DFT results

formula; space group; case; functional; remark; result; measured
SnGe7Se5Te3; Pm; +1.5% biaxial strain in the (001) plane; rev-vdW-DF2; -; "lattice constant a 8.955 Å; lattice constant b 4.124 Å; lattice constant c 12.29 Å; density 5.521 g/cm³; mean distance to the nearest neighbour 2.654 Å; shortest distance from Se to its first shell of neighbours 2.559 Å"; -
Mn2FeO6; -; sheet; PBEsol; not the ground state; "lattice constant a 4.914 Å; mean distance to the nearest neighbour 1.894 Å; height between the outermost atoms 1.921 Å"; -
Bi; Im-3m; -; PBE; -; "lattice constant a 3.982 Å; density 10.99 g/cm³; mean distance to the nearest neighbour 3.449 Å"; Bi (rhombohedral, R-3m): density 9.8 g/cm³ (298 K)
WTaS2Se2; P-6m2; -; PBE+D3(BJ); -; "lattice constant a 3.283 Å; lattice constant c 12.41 Å; density 8.416 g/cm³; mean distance to the nearest neighbour 2.502 Å"; -
In4Se3S; P3m1; +1% uniaxial strain along [1-100]; PBE+D3(BJ); -; "lattice constant a 4.014 Å; lattice constant c 16.37 Å; density 5.328 g/cm³; mean distance to the nearest neighbour 2.626 Å; shortest distance from S to its first shell of neighbours 2.560 Å; longest distance from S to its first shell of neighbours 2.566 Å"; -
Mn6AgZnN2; P4/mmm; +2% uniaxial strain along [110]; LDA; -; "lattice constant a 3.745 Å; lattice constant c 7.522 Å; density 8.361 g/cm³; mean distance to the nearest neighbour 2.017 Å; shortest distance from Mn to its first shell of neighbours 1.865 Å; longest distance from Mn to its first shell of neighbours 1.896 Å"; -
Ga2Co3FeMo2; Pn-3m; -; PBE; -; lattice constant a 5.888 Å; -
Fe14CoNi; Cmmm; -1% biaxial strain in the (001) plane; PBEsol; -; "lattice constant a 5.537 Å; lattice constant b 7.845 Å; lattice constant c 7.963 Å; density 8.637 g/cm³; mean distance to the nearest neighbour 2.400 Å; shortest distance from Co to its first shell of neighbours 2.400 Å"; -
VTa4C5; C2/m; at 6 GPa; r2SCAN; -; "lattice constant a 10.32 Å; lattice constant b 3.106 Å; lattice constant c 7.610 Å; density 13.05 g/cm³; mean distance to the nearest neighbour 2.155 Å; shortest distance from V to its first shell of neighbours 2.171 Å"; -
Cr2ZnO4; I41/amd; -; PBEsol; -; "lattice constant a 5.895 Å; lattice constant c 8.156 Å; density 5.469 g/cm³; mean distance to the nearest neighbour 1.961 Å; shortest distance from Cr to its first shell of neighbours 1.979 Å; longest distance from Cr to its first shell of neighbours 1.983 Å"; "a = 5.888, c = 8.309 Å (5.4 K, synchrotron X-ray powder diffraction); Cr2ZnO4 (Fd-3m): density 5.29 g/cm³ (298 K)"
Zr6CN5; P2/m; +2.4% uniaxial strain along [100]; r2SCAN; -; "lattice constant a 5.789 Å; lattice constant b 3.244 Å; lattice constant c 7.920 Å; density 7.028 g/cm³; mean distance to the nearest neighbour 2.296 Å; shortest distance from N to its first shell of neighbours 2.284 Å"; -
rutile MnF2; P42/mnm; -; PBEsol; not the ground state; "lattice constant a 4.892 Å; lattice constant c 3.317 Å; density 3.889 g/cm³; mean distance to the nearest neighbour 2.112 Å; shortest distance from F to its first shell of neighbours 2.112 Å; longest distance from F to its first shell of neighbours 2.136 Å"; a = 4.87, c = 3.31 Å (tetragonal), density 3.98 g/cm³ (given as specific gravity)
Mo3WN4; P63mc; at 2.5 GPa; r2SCAN; -; "lattice constant a 5.712 Å; lattice constant c 5.658 Å; density 10.96 g/cm³; mean distance to the nearest neighbour 2.138 Å; shortest distance from Mo to its first shell of neighbours 2.164 Å; longest distance from Mo to its first shell of neighbours 2.209 Å"; -
cuprite (Cu2O); -; -; PBE; -; "lattice constant a 4.308 Å; density 5.942 g/cm³; mean distance to the nearest neighbour 1.866 Å"; a = 4.27 Å (cuprite), density 6.14 g/cm³ (cuprite, from specific gravity)
Si2CN4; Aea2; -1% biaxial strain in the (001) plane; PBE; -; "lattice constant a 5.473 Å; lattice constant b 13.87 Å; lattice constant c 4.915 Å; density 2.212 g/cm³; mean distance to the nearest neighbour 1.494 Å; shortest distance from Si to its first shell of neighbours 1.687 Å"; Si2CN4 (Aea2): a = 5.44, b = 13.58, c = 4.81 Å (powder, diffraction, on the paper's own axes)
Sc2PCl3; P4/mmm; +1.5% uniaxial strain along [110]; PBEsol; -; "lattice constant a 5.178 Å; lattice constant c 4.934 Å; density 2.853 g/cm³; mean distance to the nearest neighbour 2.508 Å; shortest distance from Cl to its first shell of neighbours 2.467 Å; longest distance from Cl to its first shell of neighbours 2.589 Å"; -
beta′-RuNb; -; +0.5% uniaxial strain along [110]; PBEsol; -; "lattice constant a 3.034 Å; lattice constant c 3.361 Å; density 10.41 g/cm³; mean distance to the nearest neighbour 2.719 Å; shortest distance from Ru to its first shell of neighbours 2.719 Å; longest distance from Ru to its first shell of neighbours 3.361 Å"; unstrained RuNb (P4/mmm): a = 3.053, c = 3.408 Å (diffraction)
Zn3MgS3Te; P3m1; +1.5% uniaxial strain along [11-20]; PBEsol; -; "lattice constant a 3.967 Å; lattice constant c 12.93 Å; density 4.145 g/cm³; mean distance to the nearest neighbour 2.376 Å; shortest distance from Zn to its first shell of neighbours 2.305 Å; longest distance from Zn to its first shell of neighbours 2.624 Å"; -
AgP2; P21/c; +1% biaxial strain in the (001) plane; PBEsol; -; "lattice constant a 6.201 Å; lattice constant b 5.070 Å; lattice constant c 7.710 Å; density 5.104 g/cm³; mean distance to the nearest neighbour 2.288 Å; shortest distance from Ag to its first shell of neighbours 2.466 Å"; "AgP2 (P21/c): a = 6.217, b = 5.059, c = 7.806 Å (on the paper's own axes); unstrained AgP2 (P21/c): density 5.01 g/cm³"
SnGeS2; Pmn21; at 8 GPa; rVV10; -; "lattice constant a 3.807 Å; lattice constant b 10.54 Å; lattice constant c 4.084 Å; density 5.175 g/cm³; mean distance to the nearest neighbour 2.539 Å; shortest distance from S to its first shell of neighbours 2.431 Å"; -
BiFeV; F-43m; -; r2SCAN; -; "lattice constant a 5.891 Å; density 10.26 g/cm³; mean distance to the nearest neighbour 2.551 Å"; -
FeEu2F6; Cmce; -; PBE+U; -; "lattice constant a 17.04 Å; lattice constant b 5.847 Å; lattice constant c 5.838 Å"; -
WTaSi4; C2/m; +1.5% uniaxial strain along [100]; PBE; -; "lattice constant a 8.786 Å; lattice constant b 3.244 Å; lattice constant c 6.525 Å; density 9.212 g/cm³; mean distance to the nearest neighbour 2.647 Å; shortest distance from Si to its first shell of neighbours 2.634 Å"; -
RuIr2CoSi4; Pm; at 12 GPa; PBE; -; "lattice constant a 5.554 Å; lattice constant b 2.929 Å; lattice constant c 6.288 Å; density 10.66 g/cm³; mean distance to the nearest neighbour 2.351 Å; mean distance from the Ru site to its 6 nearest neighbours 2.397 Å"; -